[r2SCAN meta-GGA] Fe2Sc3Ga2O10 (No. 166): formation energy = -2.70 eV/atom
[r2SCAN meta-GGA] MnAl2SnN4 (No. 82): formation energy = -0.86 eV/atom
[r2SCAN meta-GGA] Na4Zr3O8 (No. 213): formation energy = -2.95 eV/atom
[r2SCAN meta-GGA] MnAs2 (No. 205): formation energy = -0.25 eV/atom
[r2SCAN meta-GGA] MgNiPt4Zn4 (No. 83): formation energy = -0.61 eV/atom
[r²SCAN+rVV10] KSe4S5 (No. 2): formation energy = -0.19 eV/atom
[r²SCAN+rVV10] Ba2HfSnO6 (Fm-3m): formation energy = -3.16 eV/atom
[r2SCAN meta-GGA] cubic BP: formation energy = -0.48 eV/atom; vs observed: formation enthalpy -115 kJ/mol, or -0.598 eV per atom (give or take 0.024, from β-rhombohedral boron and white phosphorus, at 298 K, by fluorine combustion calorimetry)